Within PET-MAD-S 1.6 (machine-learned potential), TiNbSi4 in F222 is found to have a bulk modulus B of 147 GPa.
Within r2SCAN, MgCd2Se3 in P21 (-1% strain applied along the [010] axis) is found to have a longest Cd–neighbour distance in the first coordination sphere of 2.661 Å and an average lateral strain of 0.351 %.
Within vdW-DF-C09, NbOS in Cmmm is found to have a formation enthalpy of -2.0 eV atom⁻¹.
Within r2SCAN, Hf3Ta3Al2C4 in P3m1 is found to have a volume per atom of 14 Å^3/atom.
TiNbCN in R3m was studied in MACE-MPA-0 (machine-learned potential), where its formation enthalpy equals -1.1 eV atom⁻¹.
Cd4SnS3Te2 in I4mm (at the lattice parameters of Pb4SnS3Te2) was studied in LDA, where its ⟨dNN⟩ equals 2.645 Å and its average of the 6 shortest interatomic distances from the Cd site equals 3.024 Å.
Within r2SCAN, Zn6SeS2Te3 in P31m is found to have a volume per atom of 24 Å^3/atom.
Within PBE+U, La3YMn2O8 in P4mm is found to have a volume per atom of 15 Å^3/atom.
Within PET-OMAD-S+D3(BJ) (machine-learned potential), BiSb5Te6 in P3m1 (-0.5% strain applied along the [11-20] axis) is found to have a strain energy per atom of 0.066 meV/atom and a uniaxial tensile stress (negative in compression) of -0.155 GPa.
Within r2SCAN, HfGeO4 in I-4m2 is found to have an average electron effective mass of 0.52 mₑ.
Within optB88-vdW, stannous oxide in Fm-3m is found to have a volume per atom of 17 Å^3/atom. Measurements on SnO (P4/nmm) find a volume of 17.48 Å³/atom (diffraction).
Within PBEsol, Hf2P in P-62m is found to have a N(E) within ~0.2 eV of EF of 0.649 states/eV per atom.
Within PBEsol, germanium oxide in I4/mmm is found to have a theoretical density of 2.708 g/cm^3, a ⟨dNN⟩ of 1.725 Å, a lattice parameter a of 9.559 Å, a cell parameter along the c axis of 5.617 Å and an average of the 4 shortest interatomic distances from the Ge site of 1.727 Å. When GeO2 (tetragonal, P42/mnm) is measured, the density is 6.24 g/cm³.
InGaAlSb3 in P3m1 was studied in PBE (remark: doubtful: it includes the strain energy of another functional's geometry), where its formation enthalpy equals -0.1 eV atom⁻¹.
Within SevenNet-l3i5 (machine-learned potential), Sr2TiPbO6 in I4/m is found to have a formation enthalpy of -2.4 eV atom⁻¹.
GaSbS3 in C2/m was studied in PBE+D3(BJ), where its average of the 5 shortest interatomic distances from the Ga site equals 2.423 Å.
Within PBEsol, FeNi2O3 in P-3m1 is found to have a calculated VBM–CBM gap of 0.0 eV.
Within RPBE, a sheet of NbWS2Se2 (+1.5% biaxial strain in its plane) is found to have a N(E) within ~0.2 eV of EF of 0.484 states/eV per atom.
Within PET-OMAD-S (machine-learned potential), ZrSi3C2Ge2 in P3m1 is found to have a formation enthalpy of 0.1 eV atom⁻¹.
barium nickel vanadate in R-3 was studied in TPSS, where its net spin moment equals 0.0 Bohr magnetons per atom.
Within SevenNet-l3i5 (machine-learned potential), thallium(I) tellurite in C2/m is found to have a volume per atom of 23 Å^3/atom. In the lab, Tl2TeO3 (Pban) shows a volume of 20.07 Å³/atom (diffraction).
Within PBEsol, Ti3SiO8 in R-3 (at the lattice parameters of Sn3SiO8) is found to have a ⟨dNN⟩ of 1.925 Å and an average of the 6 shortest interatomic distances from the Ti site of 2.080 Å.
Within HSE06@PBE, thallium gallium ditelluride in I4/mcm (-1.5% strain applied along the [001] axis) is found to have a calculated smallest direct gap of 0.583 eV.
Within r2SCAN, AgInCr4Se8 in F-43m (-2.25% equibiaxial strain in (111)) is found to have a N(E) within ~0.4 eV of EF of 0.032 states/eV per atom, a spin polarization near the Fermi level of 32.95 % and a maximum local spin moment of 2.885 μB.